DFT results

Hf substituting for Zr (site 3 of 3) in Zr3TaWC5 (R3m) (1 in 12) was studied in r2SCAN, where its lattice constant a equals 3.246 Å, its lattice constant c equals 39.59 Å, its mean distance from the doped site to its 6 nearest neighbours equals 2.315 Å and its change in volume per atom equals 0.090 %. The (100) surface of orthorhombic Zr2Zn3 intermetallic (Fdd2) (9.3 Å film) was studied in r2SCAN, where its density of states within about 0.2 eV of the Fermi level equals 1.155 states/eV per atom. The (110) surface of tetragonal MnFe2Ni intermetallic (P4mm) (3.4 Å film) was studied in HISS (remark: doubtful: it includes the strain energy of another functional's geometry), where its surface energy equals 0.58 J/m2. rhombohedral Mg2HfGeO6 (R3) was studied in HSE06, where its volume equals 10.5 Å³/atom. Fe substituting for Mg in karrooite (MgTi2O5) (Cmcm) (1 in 6) was studied in r2SCAN, where its substitution energy equals 3.53 eV. A neutral P vacancy defect (site 2 of 4) in monoclinic InGa6P4As3 (Cm) (42-atom cell) was studied in r2SCAN+D3(BJ) (remark: doubtful: the moment doesn't fit the electron count, so bands are partly filled on this k-mesh), where its net spin moment of the cell equals 0.875 μB and its largest spin moment on one atom equals 0.100 μB. The (001) surface of monoclinic AuSn4Sb (gold tin antimonide) (C2/c) (11.8 Å film) was studied in PBEsol, where its work function equals 4.18 eV. Experiment gives AsP (alloy, Cmce) a band gap of 0.23 eV (FTIR absorption). monoclinic AsP (P2/m) was studied in rMGGAC, where its calculated band gap equals 0.00 eV. Within HSE06, the (0001) surface of CaZrO3 (R-3) (10.1 Å film) is found to have an electron affinity of 0.59 eV. Within LDA, monoclinic PdGeS2Se (C2/m) (remark: doubtful: it includes the strain energy of another functional's geometry) is found to have a formation energy of -0.38 eV/atom. Within r2SCAN+SOC, the (100) surface of ScTi2PtN (I4/mcm) (11.4 Å film) (remark: doubtful: it includes the strain energy of another functional's geometry) is found to have a surface energy of 2.09 J/m2. a trigonal BaIrSbO6(11-20) slab (P312) (10.6 Å film) was studied in HSE06, where its ionization potential equals 6.23 eV.